AuCu3-type ScIn$_{3}$ (space group Pm$\bar{3}$m)
functional: DFT-r2SCAN
density of states within about 0.2 eV of the Fermi energy: 0.465 states/eV per atom
average band velocity magnitude at E$_{F}$: 6.138 10⁵ m/s
Drude ħω_p (rms average over x, y and z): 6.279 eV
direction-averaged resistivity scaling figure of merit (ρ$_{0λ}$): 10.75 10⁻¹⁶ Ω m²

AlMo$_{3}$ (space group P4/mmm)
functional: DFT-PBE
remark: doubtful
density of states within about 0.2 eV of the Fermi energy: 0.875 states/eV per atom
average band velocity magnitude at E$_{F}$: 3.316 10⁵ m/s

LuS (space group Fm-3m), on the lattice of LaS
functional: DFT-PBE
density of states within about 0.2 eV of the Fermi energy: 0.624 states/eV per atom
average band velocity magnitude at E$_{F}$: 6.845 10⁵ m/s
VRH shear modulus G: 4.27 GPa
isotropic Young's modulus in the Voigt–Reuss–Hill (VRH) scheme: 11.76 GPa
elastic stiffness coefficient c$_{11}$: 26.91 GPa
elastic stiffness coefficient c$_{12}$: 10.75 GPa

C54 TiSi$_{2}$, -0.75% axial strain in the [010] direction
functional: DFT-PBE
density of states within about 0.2 eV of the Fermi energy: 0.371 states/eV per atom
elastic strain energy: 0.844 meV/atom
uniaxial stress (+ tensile, − compressive): -2.416 GPa

YAgSn (space group P6$_{3}$mc)
functional: DFT-PBEsol
density of states within about 0.2 eV of the Fermi energy: 0.168 states/eV per atom
Drude ħω_p (rms average over x, y and z): 2.051 eV
intraband plasma energy for polarisation parallel to the basal plane: 2.317 eV
ω$_{p}$ ∥ c: 1.374 eV
direction-averaged resistivity scaling figure of merit (ρ$_{0λ}$): 64.26 10⁻¹⁶ Ω m²
in-plane ρλ product: 52.44 10⁻¹⁶ Ω m²

W$_{3}$Ag (space group Pm$\bar{3}$m)
functional: DFT-PBEsol
density of states within about 0.2 eV of the Fermi energy: 0.553 states/eV per atom
average band velocity magnitude at E$_{F}$: 6.330 10⁵ m/s
Drude ħω_p (rms average over x, y and z): 6.476 eV
direction-averaged resistivity scaling figure of merit (ρ$_{0λ}$): 8.152 10⁻¹⁶ Ω m²

Au, ε$_{biax}$ = +2% in the (001) plane, all other strains zero
functional: PW91
density of states within about 0.2 eV of the Fermi energy: 0.300 states/eV per atom
average band velocity magnitude at E$_{F}$: 13.17 10⁵ m/s
Drude ħω_p (rms average over x, y and z): 8.547 eV
intraband plasma energy for polarisation parallel to the basal plane: 8.544 eV
ω$_{p}$ ∥ c: 8.551 eV
direction-averaged resistivity scaling figure of merit (ρ$_{0λ}$): 8.933 10⁻¹⁶ Ω m²
measured: unstrained Au (Fm-3m): plasma energy 9.03 eV, plasma energy 9 eV, plasma energy 8.6 eV (Drude model)

rock-salt TiC, +3.38% [110]/[001] shear strain
functional: DFT-PBEsol
density of states within about 0.2 eV of the Fermi energy: 0.151 states/eV per atom
average band velocity magnitude at E$_{F}$: 5.379 10⁵ m/s
Drude ħω_p (rms average over x, y and z): 3.676 eV
direction-averaged resistivity scaling figure of merit (ρ$_{0λ}$): 22.63 10⁻¹⁶ Ω m²
elastic strain energy: 5.936 meV/atom
shear stress: 5.755 GPa

SiPt (space group Pmma)
functional: DFT-PBEsol
density of states within about 0.2 eV of the Fermi energy: 0.346 states/eV per atom
Drude ħω_p (rms average over x, y and z): 6.101 eV
direction-averaged resistivity scaling figure of merit (ρ$_{0λ}$): 11.14 10⁻¹⁶ Ω m²
measured: SiPt (Pnma): plasma energy 3.69 eV (film, IR ellipsometry)

Hf$_{2}$CN (space group P4/mmm)
functional: LDA (VWN)
density of states within about 0.2 eV of the Fermi energy: 0.222 states/eV per atom
average band velocity magnitude at E$_{F}$: 8.947 10⁵ m/s

Nb$_{2}$CN (space group P4/mmm)
functional: DFT-PBEsol
density of states within about 0.2 eV of the Fermi energy: 0.414 states/eV per atom
average band velocity magnitude at E$_{F}$: 8.357 10⁵ m/s
VRH shear modulus G: 190.7 GPa
isotropic Young's modulus in the Voigt–Reuss–Hill (VRH) scheme: 479.2 GPa
elastic stiffness coefficient c$_{11}$: 565.4 GPa
elastic stiffness coefficient c$_{12}$: 278.2 GPa

Mo (space group Im-3m), +2% uniaxial strain along [111]
functional: DFT-r2SCAN
density of states within about 0.2 eV of the Fermi energy: 0.566 states/eV per atom
average band velocity magnitude at E$_{F}$: 8.400 10⁵ m/s
Drude ħω_p (rms average over x, y and z): 8.591 eV
intraband plasma energy for polarisation parallel to the basal plane: 8.575 eV
ω$_{p}$ ∥ c: 8.623 eV
direction-averaged resistivity scaling figure of merit (ρ$_{0λ}$): 6.301 10⁻¹⁶ Ω m²
measured: Mo (Im-3m): product of resistivity and mean free path 6.2 10⁻¹⁶ Ω m² (film, 295 K, by Fuchs' model, Fuchs-Sondheimer fit of resistivity against thickness); unstrained Mo (Im-3m): plasma energy 5.78 eV (from infrared Drude fit, optical), plasma energy 7.5 eV

B2 ScRu (space group Pm-3m), +1% biaxial strain in the (001) plane, other dimensions held
functional: DFT-PBE
density of states within about 0.2 eV of the Fermi energy: 0.972 states/eV per atom
average band velocity magnitude at E$_{F}$: 5.011 10⁵ m/s
elastic strain energy: 3.411 meV/atom
mean biaxial stress (tension positive): 3.147 GPa

MgPt (space group P-6m2)
functional: DFT (LDA)
density of states within about 0.2 eV of the Fermi energy: 0.460 states/eV per atom
average band velocity magnitude at E$_{F}$: 8.051 10⁵ m/s

PtCoO$_{2}$ (space group R$\bar{3}$m)
functional: DFT-PBEsol
density of states within about 0.2 eV of the Fermi energy: 0.169 states/eV per atom
average band velocity magnitude at E$_{F}$: 6.324 10⁵ m/s
Drude ħω_p (rms average over x, y and z): 4.598 eV
intraband plasma energy for polarisation parallel to the basal plane: 5.630 eV
direction-averaged resistivity scaling figure of merit (ρ$_{0λ}$): 21.56 10⁻¹⁶ Ω m²
in-plane ρλ product: 14.38 10⁻¹⁶ Ω m²

ScP$_{2}$ (space group P6/mmm)
functional: r²SCAN+D3(BJ)
density of states within about 0.2 eV of the Fermi energy: 0.431 states/eV per atom
average band velocity magnitude at E$_{F}$: 8.797 10⁵ m/s
Drude ħω_p (rms average over x, y and z): 7.920 eV
intraband plasma energy for polarisation parallel to the basal plane: 9.010 eV
ω$_{p}$ ∥ c: 5.083 eV
direction-averaged resistivity scaling figure of merit (ρ$_{0λ}$): 7.657 10⁻¹⁶ Ω m²

rock-salt LaTe (space group Fm$\bar{3}$m)
functional: DFT-PBE
density of states within about 0.2 eV of the Fermi energy: 0.726 states/eV per atom
average band velocity magnitude at E$_{F}$: 6.165 10⁵ m/s
Drude ħω_p (rms average over x, y and z): 4.788 eV
direction-averaged resistivity scaling figure of merit (ρ$_{0λ}$): 14.13 10⁻¹⁶ Ω m²

BaIr$_{2}$P$_{2}$ (space group I4/mmm)
functional: SCAN
density of states within about 0.2 eV of the Fermi energy: 0.478 states/eV per atom

TiWN$_{2}$ (space group P$\bar{6}$m2), in the HfWN$_{2}$ lattice
functional: DFT-PBEsol
density of states within about 0.2 eV of the Fermi energy: 0.148 states/eV per atom
average band velocity magnitude at E$_{F}$: 2.242 10⁵ m/s

AlB2-type TiB$_{2}$, ε$_{biax}$ = -4.5% in the (0001) plane, all other strains zero
functional: DFT-PBE
density of states within about 0.2 eV of the Fermi energy: 0.112 states/eV per atom

HfNb$_{2}$N$_{3}$ (space group I4/mmm), in the HfZr$_{2}$N$_{3}$ lattice
functional: LAK
remark: doubtful
density of states within about 0.2 eV of the Fermi energy: 0.366 states/eV per atom

fluorite-type AuAl$_{2}$, ε$_{biax}$ = +2% in the (001) plane, all other strains zero
functional: DFT (LDA)
density of states within about 0.2 eV of the Fermi energy: 0.306 states/eV per atom
average band velocity magnitude at E$_{F}$: 10.80 10⁵ m/s
elastic strain energy: 10.92 meV/atom
mean biaxial stress (tension positive): 4.750 GPa

D022-TiGa$_{3}$, (001) biaxial strain, ε = +1%
functional: DFT (LDA)
density of states within about 0.2 eV of the Fermi energy: 0.385 states/eV per atom
average band velocity magnitude at E$_{F}$: 5.208 10⁵ m/s
elastic strain energy: 2.841 meV/atom
mean biaxial stress (tension positive): 2.740 GPa

TiAl$_{3}$ (space group P4/mmm)
functional: WC
density of states within about 0.2 eV of the Fermi energy: 0.750 states/eV per atom
average band velocity magnitude at E$_{F}$: 3.848 10⁵ m/s